Calculated properties

compound & space group & system & expt. & functional & remark & result \\
\hline
wolframite-type magnesium tungsten oxide & - & - & band gap = 4.06 eV (wolframite, direct, optical absorption) & WC & - & calculated electronic band gap 3.43 eV \\
C13H12N2O2 & P-1 & +2.4% biaxial strain in the (001) plane & C13H12N2O2 (P-1): a = 6.737, b = 9.515, c = 10.495 Å (single crystal, 298 K, single-crystal X-ray diffraction, on the paper's own axes) & HSE06+D3 & - & lattice parameter along the a axis 6.796 angstrom; lattice constant b 9.193 angstrom; c lattice constant 10.43 angstrom; mass density 1.340 g/cm³; mean nearest-neighbor separation 1.149 angstrom; shortest bond length from C to its first coordination sphere 1.081 angstrom \\
VCo3 & I4/mmm & - & - & r2SCAN meta-GGA & doubtful & mass density 8.482 g/cm³; mean nearest-neighbor separation 2.493 angstrom; lattice parameter along the a axis 3.525 angstrom; c lattice constant 7.175 angstrom; average Co-site bond length (12 nearest neighbors) 2.507 angstrom \\
Mg2Ge2SbPAs2 & P1 & - & - & GGA-PBEsol & - & mean atomic volume 25.3 Å³ per atom \\
monoclinic W$_3$Mo$_2$N$_5$ & Cm & - & - & WC & - & DOS within ~0.2 eV of E$_F$ 0.528 states/eV per atom \\
CdSn2Zn3O6 & P4mm & - & - & r2SCAN+rVV10 & - & lattice parameter along the a axis 3.924 angstrom; c lattice constant 11.61 angstrom; mass density 5.961 g/cm³; mean nearest-neighbor separation 2.069 angstrom \\
orthorhombic NbRu$_4$Al$_3$ & Cmmm & - & - & GGA-PBEsol & - & Debye temperature derived from elastic moduli 506.8 K \\
ScAuLiAl & F-43m & - & - & HSE06 hybrid DFT & without LO-TO splitting & maximum zone-center phonon frequency (no LO-TO splitting) 380 cm⁻¹ \\
trigonal PtIr$_2$Si$_2$ & P$\bar{3}$m1 & - & - & r2SCAN meta-GGA & - & ΔE$_f$ -0.61 eV per atom \\
rhombohedral Sr$_3$Cr$_2$S$_8$ & R$\bar{3}$m & - & - & PBEsol+DMFT & - & largest persistent d-electron local moment in the paramagnet 1.039 Bohr magnetons; largest instantaneous d-shell magnetic moment 2.080 Bohr magnetons; quasiparticle mass enhancement 1/Z 1.978 \\
rhombohedral sodium hexafluorotantalate (NaTaF$_6$) & R$\bar{3}$m & - & - & GGA-PBEsol & - & E$_{onset}$ (α = 10 μm⁻¹) 6.485 eV; reflectance R at λ = 589 nm 3.799 %; refractive index at a wavelength of 589 nm 1.484; imaginary part of the refractive index at 589 nm 0.000; refractive index at a wavelength of 193 nm 2.134; imaginary part of the refractive index at 193 nm 0.072 \\
cubic VMo$_3$ & Fm$\bar{3}$m & pressurized to 7.5 GPa & - & HISS & - & DOS within ~0.2 eV of E$_F$ 0.360 states/eV per atom; average v$_F$ 8.612 10⁵ m/s \\
C4H5N2O3P & P21/c & - & - & AK13 & - & m$_e$* 6.26 mₑ \\
tetragonal Cs$_2$CdGeO$_4$ & I$\bar{4}$ & - & - & HSE06 hybrid DFT & - & calculated electronic band gap 4.14 eV \\
trigonal RbCuGeF$_6$ & P312 & - & - & PET-MAD-S 1.6 (machine-learned potential) & - & wavenumber of the lowest-lying optical phonon at the Brillouin zone centre (negative if imaginary) 24.13 cm⁻¹ \\
Ga2Sc4N3P3 & P3m1 & - & - & r2SCAN meta-GGA & - & calculated min. direct gap 0.544 eV \\
C12H8O4S4 & C2221 & - & - & r2SCAN+D3(BJ)-ATM & - & m$_e$* 1.83 mₑ \\
Hf3Zr3RuBi2 & P-62m & - & - & SevenNet-l3i5 (machine-learned potential) & - & bulk modulus 107 GPa \\
scheelite strontium tungstate & - & under biaxial strain of -3.6% in the (110) plane & - & DD-RSH-CAM & - & calculated electronic band gap 7.51 eV \\
Mn2Ni3Zn & P-3m1 & - & - & PET-OMat-S (machine-learned potential) & - & elastic stiffness coefficient c$_{44}$ 39.51 GPa; Hill-averaged Poisson ratio 0.391; polycrystalline P-wave velocity 5.200 km s⁻¹; transverse elastic wave velocity in the polycrystal 2.201 km s⁻¹; Debye temperature derived from elastic moduli 322.7 K \\
SrY2Te4 & P2/m & - & - & HSE12s & - & calculated min. direct gap 1.339 eV \\
Mo2GaC & C2/m & - & Mo2GaC (P63/mmc): band gap = 0 eV (a metal, no gap) & GGA-PBEsol & - & calculated electronic band gap 0.00 eV \\
trigonal Na$_2$ThSb$_2$ & P$\bar{3}$m1 & - & - & HSE06 hybrid DFT & - & calculated electronic band gap 1.22 eV \\
Ti2Cr3 & I4/mmm & - & - & SevenNet-0 (machine-learned potential) & without LO-TO splitting & maximum zone-center phonon frequency (no LO-TO splitting) 276 cm⁻¹ \\